{"formula": "Mo4SSe7", "sg": "P3m1", "case": "-1% biaxial strain in the (0001) plane", "xc": "GFN1-xTB (tight binding)", "remark": "doubtful: it relaxed to a cell whose proportions differ from the given one's by over 8%", "mean atomic volume [Å3/atom]": 19.6}
{"formula": "rhombohedral PbHg6Se7", "sg": "R3m", "case": "on the lattice of PbHg6S7", "xc": "DFT (PBE)", "nearest-neighbor distance averaged over all atoms [angstrom]": 2.619, "d_avg (Se site to first-shell neighbours) [angstrom]": 2.630}
{"formula": "rhombohedral PbHgS2", "sg": "R-3m", "case": "at 6 GPa", "xc": "DFT (LDA)", "remark": "without LO-TO splitting", "highest optical phonon frequency at Γ [1/cm]": 266}
{"formula": "rhombohedral PbZnSSe", "sg": "R3m", "xc": "B3LYP", "calculated E_g^dir [eV]": 1.659}
{"formula": "rhombohedral C", "sg": "R-3m", "case": "-1.6% biaxial strain in the (0001) plane", "xc": "DFT (LDA)", "mean atomic volume [Å3/atom]": 8.5, "experiment": "unstrained C (Fd-3m): volume 5.67 Å³/atom (diffraction)"}
{"formula": "AuCu3-type YSn3", "sg": "Pm-3m", "xc": "DFT (r2SCAN)", "Poisson's ratio (Voigt–Reuss–Hill average)": 0.363, "speed of sound (longitudinal, polycrystalline) [km/s]": 3.519, "transverse sound velocity v_t of the polycrystalline aggregate [km/s]": 1.629, "Debye temperature derived from elastic moduli [K]": 184.7, "experiment": "Debye temperature 210 K (calorimetric)"}
{"formula": "cubic MnFeNi6", "sg": "Fm-3m", "xc": "PET-OMat-S (machine-learned potential)", "Hill shear modulus [GPa]": 92.58, "modulus of elasticity (Hill average) [GPa]": 238.1, "C11 [GPa]": 256.8, "C12 [GPa]": 149.7, "C44 [GPa]": 133.6}
{"formula": "tetragonal Mg2ZrSnO6", "sg": "I4/m", "xc": "rigid-ion Morse (force field)", "remark": "without LO-TO splitting", "highest optical phonon frequency at Γ [1/cm]": 987}
{"formula": "tetragonal Zr3TiO8", "sg": "I-42m", "case": "-1.5% biaxial strain in the (001) plane", "xc": "DFT (PBE)", "relative change in the (001) interplanar spacing [%]": 1.021}
{"formula": "tetragonal Li2InCl5", "sg": "I4/m", "xc": "SevenNet-l3i5 (machine-learned potential)", "remark": "without LO-TO splitting", "highest optical phonon frequency at Γ [1/cm]": 489}
{"formula": "Ga4PAs3", "sg": "P3m1", "case": "at 4.5 GPa", "xc": "PW91", "mean atomic volume [Å3/atom]": 21.9}
{"formula": "trigonal WMoS2Se2", "sg": "P3m1", "case": "-0.75% biaxial strain in the (0001) plane", "xc": "optB86b-vdW", "remark": "doubtful: it includes the strain energy of another functional's geometry", "strain-induced change in total energy [meV per atom]": 4.979}
{"formula": "LuOs3B2", "sg": "P6/mmm", "case": "+0.8% biaxial strain in the (10-10) plane", "xc": "DFT (PBEsol)", "density of states within about 0.2 eV of the Fermi energy [states/eV per atom]": 0.507, "strain-induced change in total energy [meV per atom]": 2.313, "mean in-plane stress σ_∥ (positive = tensile) [GPa]": 3.515}
{"formula": "hexagonal TiWGe", "sg": "P-62m", "case": "-0.5% biaxial strain in the (11-20) plane", "xc": "MACE-MPA-0 (machine-learned potential)", "strain-induced change in total energy [meV per atom]": 0.708, "mean in-plane stress σ_∥ (positive = tensile) [GPa]": -1.448}
{"formula": "trigonal Hg6S5Te", "sg": "P3m1", "xc": "revPBE", "calculated bandgap [eV]": 0.00}
{"formula": "ZrC", "sg": "R3m", "xc": "MACE-MPA-0 (machine-learned potential)", "remark": "without LO-TO splitting", "highest optical phonon frequency at Γ [1/cm]": 519}
{"formula": "cubic TiF2", "sg": "Fm-3m", "xc": "DFT (r2SCAN)", "magnetic moment [Bohr magnetons per atom]": 0.67}
{"formula": "trigonal Ga2BAs3", "sg": "P3m1", "case": "+2% biaxial strain in the (0001) plane", "xc": "DFT (r2SCAN)", "mean atomic volume [Å3/atom]": 20.5}
{"formula": "orthorhombic Fe2PtNi", "sg": "Pmmm", "case": "-1.6% biaxial strain in the (010) plane", "xc": "EAM (force field)", "mean atomic volume [Å3/atom]": 11.7}
{"formula": "VPt3", "sg": "Pm-3m", "xc": "DFT (r2SCAN)", "mean atomic volume [Å3/atom]": 14.9, "experiment": "volume 14.59 Å³/atom (diffraction)"}
{"formula": "cubic AlN", "sg": "Fm-3m", "case": "at 6 GPa", "xc": "DFT (PBE)", "electron effective mass [mₑ]": 0.42}
{"formula": "cubic ScAgO3", "sg": "Pm-3m", "xc": "MACE-MPA-0 (machine-learned potential)", "bulk modulus B_0 [GPa]": 140}
{"formula": "HfSSe", "case": "isolated sheet, +2% biaxial strain in its plane", "xc": "DFT (LDA)", "ionization energy [eV]": 6.17}
{"formula": "BaGeO3", "sg": "P212121", "xc": "MACE-MPA-0 (machine-learned potential)", "relative energy E_rel (reference: Pm-3m structure) [meV per atom]": -236.5}